Computed values

SnCd2As2 (No. 164) by r2SCAN → mean atomic volume 24.5 Å³/atom
ZnBeC2N4 (No. 21) by rev-vdW-DF2 → mean atomic volume 11.2 Å³/atom
SnAg2BaAs (No. 107) by r2SCAN+rVV10 → mean atomic volume 24.8 Å³/atom
antifluorite dirhodium phosphide by PBEsol → mean atomic volume 13.7 Å³/atom [experiment: volume 13.90 Å³/atom (diffraction)]
CdRb4P2 (No. 166) by r2SCAN+rVV10 → mean atomic volume 39.6 Å³/atom
double perovskite AlLiK2H6 by r2SCAN → mean atomic volume 11.8 Å³/atom
InLa2 (No. 65) by r2SCAN → mean atomic volume 32.4 Å³/atom
Cu5CsS3 (No. 51) by r2SCAN+rVV10 → mean atomic volume 18.2 Å³/atom [experiment: volume 18.95 Å³/atom (300 K, diffraction)]
MoZr4Sb (No. 164) by r2SCAN → mean atomic volume 20.9 Å³/atom
KCd3Cl7·4H2O (No. 11) by r2SCAN+rVV10 → mean atomic volume 15.8 Å³/atom [experiment: volume 16.45 Å³/atom (diffraction)]
LiP2 (No. 12) by r2SCAN → mean atomic volume 19.8 Å³/atom
NaYNi2P2 (P63/mmc) by r2SCAN → mean atomic volume 17.4 Å³/atom
InCu3 (No. 225) by r2SCAN → mean atomic volume 13.8 Å³/atom
ZnCd2Hg4Tm2 (No. 12) by r2SCAN → mean atomic volume 21.6 Å³/atom
Bi2O5Te (No. 36) by r2SCAN+rVV10 → mean atomic volume 15.5 Å³/atom [experiment: Bi2O5Te (Aem2): volume 16.48 Å³/atom (diffraction)]
PbIn (No. 129) by r2SCAN+rVV10 → mean atomic volume 28.2 Å³/atom
BiCdCaBaAs (No. 36) by r2SCAN → mean atomic volume 32.6 Å³/atom
Ni3Ti3Sb4 (No. 220) by r2SCAN → mean atomic volume 17.4 Å³/atom
TeO3 (R-3c) by HSE06 → mean atomic volume 11.5 Å³/atom [experiment: volume 11.35 Å³/atom (diffraction)]
TaZrCaN3 (No. 156) by r2SCAN → mean atomic volume 12.1 Å³/atom
Nb3C2Se2 (R-3m) by optB86b-vdW → mean atomic volume 15.5 Å³/atom
NbTi2O2N3 (No. 63) by PBEsol → mean atomic volume 11.7 Å³/atom
NiLaAs (No. 194) by r2SCAN → mean atomic volume 20.6 Å³/atom
magnesium zirconate (No. 161) by r2SCAN → mean atomic volume 11.5 Å³/atom
Ba3Hf2SbO9 (P3m1) by r2SCAN → mean atomic volume 14.8 Å³/atom
cadmium monochloride (No. 36) by r2SCAN+rVV10 → mean atomic volume 27.1 Å³/atom
HfGeTe4 (No. 36) by r2SCAN+D4 → mean atomic volume 30.1 Å³/atom [experiment: volume 29.03 Å³/atom (290 K, diffraction)]
ThTcPO (P4/nmm) by r2SCAN → mean atomic volume 16.5 Å³/atom
Bi2S2IBr (No. 25) by r2SCAN+rVV10 → mean atomic volume 32.7 Å³/atom
yttrium pentaphosphate (No. 15) by r2SCAN → mean atomic volume 12.9 Å³/atom [experiment: YP5O14 (Pnma): volume 12.38 Å³/atom (296 K, diffraction)]
ZnLi2Si (No. 216) by r2SCAN → mean atomic volume 13.6 Å³/atom [experiment: ZnLi2Si (P-3m1): volume 16.06 Å³/atom (diffraction)]
Ni9BaP5 (No. 194) by r2SCAN → mean atomic volume 13.1 Å³/atom